Simulation summary

Formula; Symmetry; System; Functional; Remark; Result; observed
zinc-blende GaAs; F-43m; -; LDA; -; volume per atom 22.4 Å³ per atom; volume = 22.59 Å³/atom (diffraction)
cubic ZrO2; Fm-3m; -; HSE06; -; calculated energy band gap 4.96 eV; band gap = 5.8 eV (cubic fluorite, indirect)
TiMoS2Se2; P3m1; -; PBE+D3(BJ); doubtful: the average over energy may be far from the value at the Fermi level itself, and can even change the other way; density of states N(E) averaged over approximately EF ± 0.4 eV 0.291 states/eV per atom; -
Al3Nb3N8; Pm; -; SevenNet-l3i5 (machine-learned potential); -; E_form -0.97 eV/atom; -
ordered Cd0.5Mg0.5WO4; P2; -; LDA; -; volume per atom 11.4 Å³ per atom; -
4H-SiC; -; +2% biaxial strain parallel to (11-20); EDIP (force field); -; volume per atom 10.7 Å³ per atom; unstrained SiC (R3m): volume = 10.33 Å³/atom (diffraction)
InGaSe2; R3m; -; SevenNet-0+D3(BJ) (machine-learned potential); -; volume per atom 27.2 Å³ per atom; -
wurtzite Si0.5Ge0.5; P6_3mc; -; PBE; -; frequency of the lowest Γ-point optical mode (negative values denote imaginary frequencies) 67.44 cm-1; -
Sr2RuSnO6; Fm-3m; -; LDA; -; "density of states N(E) averaged over approximately EF ± 0.2 eV 0.455 states/eV per atom; DOS spin polarization near EF -76.83 %; largest atomic spin magnetic moment 1.302 Bohr magnetons"; -
TiGe; Fm-3m; -; LDA; without LO-TO splitting; maximum zone-center phonon frequency (no LO-TO splitting) 310 cm-1; -
ZnTaO3; Pm-3m; -; vdW-DF; -; "ν_VRH 0.351; polycrystalline longitudinal sound velocity 6.043 km s⁻¹; polycrystalline transverse sound velocity 2.892 km s⁻¹; θD from the mean sound velocity 412.6 K"; -
YCu4Al8; I4/mmm; +3% (001) biaxial strain, out-of-plane dimension fixed; r²SCAN; -; density of states N(E) averaged over approximately EF ± 0.4 eV 0.265 states/eV per atom; -